[r2SCAN+D3(BJ)] Ga4TeSeS2, sheet: directionally averaged hole effective mass (harmonic mean) = 0.212 m_0
[LDA] tetragonal TaWN₂ [P4/mmm, tetragonal]: density of electronic states g(E) within roughly 0.2 eV on either side of the Fermi level = 0.543 states/eV per atom
[PET-MAD-S 1.6 (machine-learned potential)] epsilon-FeSi-type nickel monosilicide: average volume per atom = 11.2 Å³/atom; vs observed: NiSi (Pnma): volume 12.15 Å³/atom (diffraction)
[PBEsol] HfMoNb2N4 [Pmm2]: average volume per atom = 10.5 Å³/atom
[PBE] hexagonal LaYH₆O₆ [P6̄, hexagonal], +2.4% biaxial strain in the (0001) plane: directionally averaged hole effective mass (harmonic mean) = 1.065 m_0
[MACE-MPA-0+D3(BJ) (machine-learned potential)] GeZr3O8 [C222]: bulk modulus = 161 GPa
[r²SCAN] antifluorite Mg2Sn [Fm-3m], at 4 GPa: computed lowest direct band-gap energy E_dir = 2.369 eV; vs observed: Mg2Sn (Fm-3m) at ambient pressure: smallest direct gap 1.2 eV
[SevenNet-l3i5 (machine-learned potential)] cubic SrScIr₄ [F4̄3m, cubic], +4.5% biaxial strain in the (001) plane: average volume per atom = 18.6 Å³/atom
[PET-OMat-S (machine-learned potential)] orthorhombic VNCl [Cmmm, orthorhombic]: lowest optical phonon frequency at Γ (imaginary shown as negative) = -427.3 cm-1
[PET-MAD-S 1.6 (machine-learned potential)] hexagonal Mo₃TlTe₃ [P6₃/m, hexagonal]: average volume per atom = 26.9 Å³/atom; vs observed: volume 25.20 Å³/atom (diffraction)
[MS2] hexagonal CdIn₂HfO₆ [P6̄m2, hexagonal]: density of electronic states g(E) within roughly 0.2 eV on either side of the Fermi level = 0.104 states/eV per atom
[PBEsol] monoclinic ordered Si₀.₅Ge₂.₅N₄ [Pm, monoclinic], -2.4% biaxial strain in the (001) plane: unit cell dimension a = 7.815 Å, b-axis length = 2.994 Å, c = 8.096 Å, density = 5.034 g cm⁻³, average nearest-neighbor distance ⟨d_NN⟩ = 1.799 Å, minimum distance from Si to its nearest neighbors = 1.741 Å
[PBE] trigonal Sc₃InAl₂N₆ [P3m1, trigonal], at 2 GPa (remark: doubtful: the k-points may have missed a band edge, or a crossing of bands): computed VBM–CBM gap = 0.59 eV
[PBE] InGaTe2 [P4/mmm]: density of electronic states g(E) within roughly 0.2 eV on either side of the Fermi level = 0.473 states/eV per atom
[PBE] bcc molybdenum, at 12 GPa: average volume per atom = 15.2 Å³/atom; vs observed: Mo (Im-3m) at ambient pressure: volume 15.58 Å³/atom (diffraction)
[rev-vdW-DF2] hcp palladium [P6₃/mmc, hexagonal]: lowest optical phonon frequency at Γ (imaginary shown as negative) = 80.34 cm-1
[LDA] monoclinic ordered Sn₀.₇₅Ge₀.₂₅O [Cm, monoclinic]: computed VBM–CBM gap = 1.32 eV
[PBEsol] orthorhombic PbSrZr₂O₆ [Amm2, orthorhombic]: formation enthalpy = -2.97 eV per atom
[rev-vdW-DF2] trigonal ordered W₀.₅Mo₀.₅Se₁.₅Te₀.₅ [P3m1, trigonal]: average volume per atom = 21.7 Å³/atom
[PBEsol] tetragonal CaCoNiAs₂ [I4̄m2, tetragonal], +2% biaxial strain in the (110) plane, other dimensions held: average nearest-neighbor distance ⟨d_NN⟩ = 2.495 Å, minimum distance from Ni to its nearest neighbors = 2.335 Å, maximum first-shell bond length around nickel = 2.335 Å
[GW (G0W0@PBE)] rhombohedral ordered Sc₀.₅In₀.₅N [R3̄m, rhombohedral], +2.4% biaxial strain in the (0001) plane: computed lowest direct band-gap energy E_dir = 2.827 eV
[r²SCAN] tetragonal Cu₂ZnZrSe₄ [I4̄2m, tetragonal]: m_e* = 0.63 m_0
[r²SCAN] tetragonal ordered Sn₀.₅Ge₂.₅Pb₂ [I4̄, tetragonal]: unit cell dimension a = 9.955 Å, c = 6.308 Å, density = 6.963 g cm⁻³, average nearest-neighbor distance ⟨d_NN⟩ = 2.704 Å
[PBEsol] 4H-zinc monosulfide: ε_s = 9.0; vs observed: ZnS (F-43m): static permittivity 8.9 (300 K, oscillator fit to infrared reflectivity)
[HSE06@PBE] orthorhombic W₂MoO₉ [Cmmm, orthorhombic], -1.2% uniaxial strain along [010]: computed lowest direct band-gap energy E_dir = 2.614 eV
[WC] monoclinic ordered CdSe₀.₇₅Te₀.₂₅ [Cm, monoclinic], +1.12% shear strain between [010] and [100]: computed lowest direct band-gap energy E_dir = 0.361 eV
[PET-OMat-S (machine-learned potential)] ReO3-type aluminium trifluoride: average volume per atom = 12.0 Å³/atom; vs observed: AlF3 (R-3c): volume 10.90 Å³/atom (diffraction)
[PBE] SnGe4SiN8 [C2/m]: unit cell dimension a = 10.23 Å, b-axis length = 5.894 Å, c = 5.952 Å, density = 6.202 g cm⁻³, average nearest-neighbor distance ⟨d_NN⟩ = 1.945 Å, lattice parameter β (conventional cell) = 125.0 °
[PET-OMat-S (machine-learned potential)] W3Mo5 [Cmm2]: average volume per atom = 15.9 Å³/atom
[r²SCAN] thallium gallium ditelluride (TlGaTe₂), atomically thin sheet (remark: doubtful): valence band maximum below the vacuum level = 4.85 eV
[GFN1-xTB (tight binding)] orthorhombic AlB₅As₆ [Amm2, orthorhombic], at 2 GPa: computed VBM–CBM gap = 0.00 eV
[PBEsol] tetragonal Zn₂BNbAs₄ [I4̄, tetragonal]: average volume per atom = 20.3 Å³/atom